H4MnO2Br2 in C2/m, +2% uniaxial strain along [010]
functional: DFT (PBEsol)
remark: not the ground state
largest spin moment on one atom: 4.436 μB
energy relative to the unstrained cell: 0.291 meV/atom
uniaxial stress, positive in tension: 0.420 GPa

W3GeSi5 in No. 42, uniaxial strain ∥ [001]: -2%
functional: DFT (r2SCAN)
longest distance from Si to its first shell of neighbours: 2.662 Å
mean transverse strain: 0.356 %

Ga4Se3Te3, two-dimensional structure, lattice fixed to that of Sb4Se3Te3
functional: revTPSS
remark: doubtful: a control may not isolate what it is meant to, or may not be quite as described
ionization energy: 5.26 eV

LuN in Fm-3m
functional: DFT (PBEsol)
density of states within about 0.2 eV of the Fermi level: 0.045 states/eV per atom

WMoO6 in P4/nmm
functional: DFT (r2SCAN)
lattice constant a: 5.293 Å
lattice constant c: 8.040 Å
density: 5.539 g/cm³
mean distance to the nearest neighbour: 1.810 Å
shortest distance from W to its first shell of neighbours: 1.739 Å
longest distance from W to its first shell of neighbours: 1.901 Å

WMoTe4 in No. 164, -0.75% biaxial strain parallel to (0001)
functional: rev-vdW-DF2
calculated smallest direct gap: 0.978 eV

Ni2PbBi in No. 38
functional: DFT (PBE)
lattice constant a: 4.074 Å
lattice constant b: 3.666 Å
lattice constant c: 10.10 Å

Sb2AlP3 in P-3m1
functional: DFT (PBE)
bulk modulus: 83 GPa

Cu2FeSnSe4 in I-42m, -1.5% uniaxial strain along [110], other dimensions held
functional: DFT (PBEsol)
mean distance to the nearest neighbour: 2.391 Å
shortest distance from Sn to its first shell of neighbours: 2.622 Å
longest distance from Sn to its first shell of neighbours: 2.631 Å

NbTaTi2Si4 in Pmmm
functional: PET-OMAD-S (machine-learned potential)
shear modulus (Hill average): 58.59 GPa
Young's modulus (Hill average): 155.5 GPa
Poisson's ratio (Hill average): 0.327
longitudinal speed of sound in a polycrystal: 5.823 km/s
transverse speed of sound in a polycrystal: 2.950 km/s
elastic Debye temperature: 400.4 K

In3Ga3As5Sb in Pm
functional: SevenNet-0 (machine-learned potential)
shear modulus (Hill average): 19.01 GPa
Young's modulus (Hill average): 50.01 GPa
Poisson's ratio (Hill average): 0.316
Vickers hardness (empirical estimate): 2.870 GPa
longitudinal speed of sound in a polycrystal: 3.666 km/s
transverse speed of sound in a polycrystal: 1.903 km/s

Hf3TaNb2C6 in No. 164, +1.2% biaxial strain parallel to (11-20)
functional: DFT (PBE)
density of states within about 0.4 eV of the Fermi level: 0.299 states/eV per atom
energy relative to the unstrained cell: 5.839 meV/atom
mean in-plane stress, positive in tension: 7.024 GPa

Fe2O3 in R-3c
functional: DFT (r2SCAN)
magnetic moment: 1.25 μB per atom
experimental value: saturation moment per atom = 0.002 μB (α (hematite), in a saturating field, along perpendicular to [111], weak ferromagnetic moment of canted antiferromagnet)

HfTe2 in P-3m1
functional: rev-vdW-DF2
volume: 30.8 Å³ per atom

4H-CdI2
functional: PBE+D3(BJ)
static dielectric constant: 10.8
experimental value: CdI2 (phase not stated): static permittivity = 5.4 (along c, infrared reflectivity)

Al2O3 in No. 115
functional: rigid-ion Morse (force field)
remark: without LO-TO splitting
highest zone-center phonon: 958 cm⁻¹
experimental value: Al2O3 (corundum, R-3c): highest zone-centre phonon = 751 cm⁻¹ (ceramic, Raman backscattering)